Calculated properties

compound & symmetry & case & method & remark & result & lab value \\
\hline
PdPtCo₂O₄ & C2/m, No. 12 & - & PET-OMAD-S (machine-learned potential) & - & bulk modulus B 240 GPa & - \\
Cu & Fm$\bar{3}$m & - & revPBE & - & bulk modulus B 131 GPa & bulk modulus 139 GPa (fcc, synchrotron powder XRD under pressure) \\
AlGaSc$_{2}$O$_{6}$ & R3 & - & GGA-PBEsol & - & cell parameter a 5.123 Å; cell parameter along the c axis 13.47 Å; calculated density 4.600 g cm⁻³; average nearest-neighbor distance 1.938 Å; minimum distance from Al to its nearest neighbors 1.881 Å; longest center-to-vertex distance in the Al coordination polyhedron 1.983 Å & - \\
HgCdMgSe$_{3}$ & P3m1 & ε$_{biax}$ = +0.8% in the (11$\bar{2}$0) plane & GGA-PBEsol & doubtful: the gap is so narrow that the bands may be inverted & orientationally averaged effective hole mass (harmonic average) 0.086 m₀ & - \\
MoReTe4 & P-6m2 & - & LDA & - & average DOS within approximately ±0.2 eV of the Fermi level 0.605 states/eV per atom & - \\
WCrN$_{2}$ & Pmm2 & +2% axial strain in the [010] direction & GGA-PBE & - & average DOS within approximately ±0.2 eV of the Fermi level 0.673 states/eV per atom; average v$_{F}$ 3.206 10⁵ m/s; E$_{strain}$ 6.767 meV/atom; stress along the uniaxial loading direction (positive for tension) 11.20 GPa & - \\
Dy$_{2}$EuS$_{4}$ & Pnma & - & PBE+U & - & cell parameter a 11.99 Å; b-axis lattice constant 3.990 Å; cell parameter along the c axis 14.34 Å & - \\
HfCo$_{2}$Si$_{2}$ & I4/mmm & - & r²SCAN & - & average DOS within approximately ±0.2 eV of the Fermi level 0.439 states/eV per atom & - \\
BiSbS3 & - & sheet, on the lattice of BiSbSe3 & HSE & - & calculated energy band gap 1.10 eV & - \\
ZrPbO$_{3}$ & Amm2 & (001) biaxial strain, ε$_{∥}$ = +2.4%, ε$_{⊥}$ = 0 & GGA-PBE & - & E$_{strain}$ 15.80 meV/atom; average in-plane stress (σ$_{xx}$ + σ$_{yy}$)/2 (tensile > 0) 6.745 GPa & - \\
Ge$_{2}$SSe & Pmn2$_{1}$ & - & rev-vdW-DF2 & - & conduction-band effective mass 0.28 m₀ & - \\
Mo$_{3}$VN$_{4}$ & P$\bar{3}$m1 & - & r²SCAN & - & cell parameter a 2.835 Å; cell parameter along the c axis 11.15 Å; calculated density 8.446 g cm⁻³; average nearest-neighbor distance 2.135 Å; minimum distance from V to its nearest neighbors 2.104 Å; longest center-to-vertex distance in the V coordination polyhedron 2.104 Å & - \\
ZnCd$_{2}$ & I4/mmm & - & GGA-PBE & - & C$_{13}$ 45.84 GPa; C$_{33}$ 90.40 GPa; C$_{44}$ 1.36 GPa; Voigt-Reuss-Hill Poisson ratio ν$_{VRH}$ 0.448 & - \\
Ga$_{3}$Sc$_{3}$YN$_{7}$ & R3m & - & PET-OMAD-S (machine-learned potential) & without LO-TO splitting & maximum zone-center phonon frequency (no LO-TO splitting) 655 1/cm & - \\
AlB2P2Sb & P3m1 & at 5 GPa & HSE06@PBE & - & calculated lowest direct bandgap 1.421 eV & - \\
Pb$_{9}$Fe$_{2}$Cs & P6/mmm & - & GGA-PBE & - & cell parameter a 9.570 Å; cell parameter along the c axis 4.747 Å & - \\